CePdIn2 (Cmcm): calculated and measured properties

Net moment. Calculations give 0.328 μB/atom with DFT (r2SCAN), 0.189 μB/atom with optPBE-vdW and 0.138 μB/atom with DFT (PBEsol). In the lab it is 0.4 μB (saturation moment per atom, powder, 4.2 K, Faraday balance).